formula  symmetry  system  functional  bulk modulus [GPa]  observed
Al2AsSb  P-4m2, #115  at the lattice parameters of Ga2AsSb  PET-OMat-S (machine-learned potential)  56  -
Ca6SiGeN2  Fm-3m, #225  -  LDA  68  -
bcc As  -  at 0.5 GPa  WC  98  As (R-3m) at ambient pressure: bulk modulus = 41.2 GPa (single crystal, single-crystal X-ray diffraction in helium at room temperature)
AlN  Fm-3m  -  PET-OMAD-S (machine-learned potential)  252  bulk modulus = 221 GPa (rocksalt)
Ge7C  P-43m, #215  -  MACE-MPA-0 (machine-learned potential)  78  -
titanium scandium oxide (TiScO3)  R3c, #161  -  SevenNet-l3i5 (machine-learned potential)  185  -
SrAu2S4  I41/a  -  SevenNet-0 (machine-learned potential)  50  -
HfZr4O10  I4/m  -  SevenNet-l3i5 (machine-learned potential)  235  -
magnesium zinc scandium oxide (MgZnSc4O8)  F-43m, #216  -  MACE-MPA-0 (machine-learned potential)  149  -
rock-salt ZrN  Fm-3m  -  GGA-PBEsol  271  bulk modulus = 216 GPa (single crystal, from measured single-crystal elastic constants)
BiTaBr8  P2/m  -  optB88-vdW  20  -
ZrSe2  P-3m1  -  r2SCAN+rVV10  34  -
Ni-Al compound NiAl  Pm-3m, #221  at the lattice parameters of PdAl  r²SCAN  68  unstrained NiAl (Pm-3m): bulk modulus = 166 GPa
tungsten manganese oxide (WMnO4)  Cmmm, #65  -  SevenNet-l3i5 (machine-learned potential)  130  WMnO4 (P2/c): bulk modulus = 131 GPa (single crystal, high-pressure single-crystal diffraction of Macavei and Schulz)
AlIn2As2Sb  P3m1, #156  -  LDA  59  -
Pb2AlNbO6  P4/mmm  -  LDA  199  -
indium gallium antimonide (In2GaSb3)  I-4m2, #119  -  PET-OMat-S+D3(BJ) (machine-learned potential)  44  -
Zn4S3Se  P3m1, #156  -  Stillinger-Weber (force field)  84  -
potassium titanium molybdenum oxide (K2TiMoO6)  P4/mmm, #123  -  PET-OMat-S (machine-learned potential)  149  -
Ti2N2O  Cmc21  -  SevenNet-0+D3(BJ) (machine-learned potential)  39  -
nickel silicide (Ni3Si)  Pm-3m, #221  -  GGA-PBE  213  -
MgHgSe2  P-4m2  on the lattice of CdHgSe2  GGA-PBE  34  -
ZrSrBaGeO6  F-43m, #216  -  rigid-ion Morse (force field)  187  -
Mo  Im-3m  -  GGA-PBE  259  bulk modulus = 266 GPa (isothermal, piston-cylinder compression)
Ru3Ge  Pm-3m  -  PET-OMat-S (machine-learned potential)  232  -
Ni4GeSi3  Pm, #6  -  PET-OMat-S (machine-learned potential)  156  -
Si-I  -  at 3 GPa  CHGNet 0.3.0 (machine-learned potential)  125  Si (diamond, Fd-3m) at ambient pressure: bulk modulus = 98 GPa
Cr-Hg compound CrHg6  Fm-3m, #225  -  PET-OMat-S (machine-learned potential)  25  -
LuYO3  P3m1  -  MACE-MPA-0 (machine-learned potential)  155  -
delafossite AgInO2  R-3m  -  GGA-PBE  109  -
GeCoSi  F-43m  -  GGA-PBEsol  156  -
CdZn3S4  P3m1  -  GGA-PBE  59  -